Computed values

At the r2SCAN level, FeScC (space group P4₂/mmc, no. 131) shows a volume of 13.5 Å³ per atom.
At the r2SCAN level, Ni₂CoMnGe₂ (space group P-3m1, no. 164) shows a volume of 12.2 Å³ per atom.
At the r²SCAN+rVV10 level, Bi₂Cu₄O (space group P1, no. 1) shows a volume of 17.5 Å³ per atom.
According to r2SCAN, Mo₃Ni₂N₆ (space group P6₃/mcm, no. 193) has a volume of 9.9 Å³ per atom.
At the r²SCAN+U level, V₂Fe₄PbO₁₂ (space group R3m, no. 160) shows a volume of 12.8 Å³ per atom.
At the r2SCAN level, GaBN₂ (space group P2₁, no. 4) shows a volume of 9.3 Å³ per atom.
According to r²SCAN+rVV10, 1T-NbTe2 (space group P-3m1) has a volume of 27.2 Å³ per atom. In experiments on NbTe2 (C2/m), the volume is 26.20 Å³/atom (diffraction).
At the r²SCAN+U level, Ni₄CuO₅ (space group I4/m, no. 87) shows a volume of 9.2 Å³ per atom.
According to r²SCAN+rVV10, Mo₂MgSe₇ (space group P-3m1, no. 164) has a volume of 22.5 Å³ per atom.
At the r2SCAN level, Cr₂Ge (space group C2/m, no. 12) shows a volume of 14.7 Å³ per atom.
At the r2SCAN level, Lu₃O₄ (space group Pnma, no. 62) shows a volume of 12.5 Å³ per atom.
At the r2SCAN level, Nb₂NiN₄ (space group Pmc2₁, no. 26) shows a volume of 11.2 Å³ per atom.